1. Sb2Se2Te in R-3m, -1% uniaxial strain along [11-20]: r2SCAN+D3(BJ) calculated band-gap energy 0.49 eV
2. EuCa<sub>2</sub>Sn<sub>4</sub> in #71: DFT (PBEsol) (remark: without LO-TO splitting) highest optical phonon frequency at Γ 197 cm^-1
3. NiAs-type niobium monosulfide in #194, started as NiAs type: r2SCAN meta-GGA E<sub>form</sub> -1.08 eV atom⁻¹
4. Mg2AlSi2 in Immm, +1.6% uniaxial strain along [010]: DFT-LDA average DOS within approximately ±0.2 eV of the Fermi level 0.340 states/eV per atom, strain-induced change in total energy 2.513 meV atom⁻¹, uniaxial stress σ (positive in tension) 2.297 GPa
5. Mo3SSe5 in Cm, +0.75% biaxial strain in the (001) plane: r2SCAN+D3(BJ) longest Mo–neighbour distance in the first coordination sphere 2.536 Å, out-of-plane strain ε<sub>⊥</sub> for the (001) orientation -0.237 %
6. K4Co7O16 in P21: vdW-DF2 mean atomic volume 13.5 Å³ per atom
7. Tl2RbAsF6 in Fm-3m, on the lattice of Cs2RbAsF6: HSE06 hybrid DFT calculated E<sub>g</sub>^dir 3.932 eV, median ħω of optical transitions 9.044 eV
8. Sr<sub>3</sub>Zn in #123, +2% biaxial strain in the (001) plane: r2SCAN meta-GGA mean atomic volume 42.7 Å³ per atom
9. Ti<sub>4</sub>CoPd in #123: SOGGA average DOS within approximately ±0.2 eV of the Fermi level 0.767 states/eV per atom, spin polarization near E<sub>F</sub> 2.90 %, largest single-site spin moment (m<sub>max</sub>) 0.493 Bohr magnetons
10. A15 V<sub>3</sub>Al, +0.5% biaxial strain in the (001) plane: DFT (PBEsol) (remark: doubtful) strain-induced change in total energy -2.148 meV atom⁻¹
11. Cl (chlorine) in #61, at 2 GPa: r2SCAN+D3(BJ) mean atomic volume 23.7 Å³ per atom [lab value: Cl (Cmce) at ambient pressure: volume = 27.89 Å³/atom (55 K, diffraction)]
12. InAs (indium arsenide) in #194: r2SCAN meta-GGA mean atomic volume 23.3 Å³ per atom [lab value: InAs (F-43m): volume = 27.79 Å³/atom (diffraction)]
13. Cd<sub>3</sub>Zn<sub>2</sub>Se<sub>4</sub>Te in #160: r2SCAN meta-GGA cell parameter a 4.250 Å, lattice constant c 52.79 Å, mass per unit volume 5.499 g/cm³, avg. NN distance r<sub>NN</sub> 2.581 Å
14. KBiSe<sub>2</sub> in #127, on the lattice of KAuSe2: MS1 average DOS within approximately ±0.2 eV of the Fermi level 0.629 states/eV per atom
15. Y<sub>2</sub>Mg<sub>3</sub>Si<sub>2</sub> in #12: r2SCAN+rVV10 average DOS within approximately ±0.2 eV of the Fermi level 0.487 states/eV per atom
16. FePt<sub>3</sub>Mg<sub>2</sub> in #123: DFT (PBEsol) lowest optical-branch frequency at the BZ center (negative for an imaginary mode) 84.11 cm^-1